Hg3PAs in P-6m2, on the lattice of Cd3PAs by PW91 => D(E) averaged from about 0.2 eV below to about 0.2 eV above E$_F$ 0.266 states/eV per atom
herzenbergite (SnS) by DFT-LDA => VRH shear modulus G 26.90 GPa, Young's modulus (Voigt–Reuss–Hill average) 67.20 GPa, Poisson's ratio (Hill) 0.249 [lab value: shear modulus 23.11 GPa (polycrystal, 97% dense, ultrasonic speeds), Young's modulus 39.6 GPa (ultrasonic pulse echo), Poisson's ratio 0.37 (ultrasonic pulse echo)]
Mo1 N4 Ti3 in Cmmm by PET-OMat-S (machine-learned potential) => atomic volume 9.7 A^3/atom
Mg4 O13 V6 in C2 by PBE+U => magnetic moment per atom 0.00 μ_B/atom